DFT results

## MoPt2Zn (space group P4/mmm)
HSE12+SOC results
volume per atom: 15 Å3/atom

## AlB2-type magnesium diboride (space group P6/mmm), uniaxially strained by +1.5% along [11-20]
mBEEF results
volume per atom: 10 Å3/atom
measured: unstrained MgB2 (P6/mmm): volume = 9.68 Å³/atom (diffraction)

## Sr3CuAg2As3 (space group R32), -1% biaxial strain in the (10-10) plane
DFT-HSE06 results
volume per atom: 24 Å3/atom

## Rb2BaThS4 (space group P2/m)
r2SCAN+D3(BJ)-ATM+SOC results
volume per atom: 32 Å3/atom

## ordered Mg0.5Cd0.25Zn0.25O (space group P-4m2), at 4 GPa
PET-OMat-S (machine-learned potential) results
volume per atom: 13 Å3/atom

## ordered InP0.5As0.25Sb0.25 (space group P3m1)
TPSS results
volume per atom: 29 Å3/atom

## BaSrB2S5 (space group P1)
DFT-r2SCAN results
volume per atom: 27 Å3/atom

## Mo3Rh2Co (space group P-6m2)
DFT-HSE06 results
remark: doubtful
volume per atom: 14 Å3/atom

## ordered SrSe0.25Te0.75 (space group Cmmm)
CAM-B3LYP results
volume per atom: 36 Å3/atom

## AlB3As4 (space group R3m)
DFT-PBEsol results
volume per atom: 16 Å3/atom

## Pd2NiSi6 (space group P-3m1)
rSCAN results
volume per atom: 15 Å3/atom

## ordered Hg0.25Zn0.75Se0.25Te0.75 (space group R3m)
N12 results
volume per atom: 28 Å3/atom

## NaLiSeO4 (space group F-43m)
DFT-PBEsol results
volume per atom: 19 Å3/atom

## Tl2SBr3Cl3 (space group Fmm2)
DFT-PBEsol results
volume per atom: 27 Å3/atom

## KAgZnSeS (space group P-1)
PET-MAD-S 1.6 (machine-learned potential) results
volume per atom: 26 Å3/atom

## Ti3Si (space group Pm-3n)
DFT (LDA) results
volume per atom: 15 Å3/atom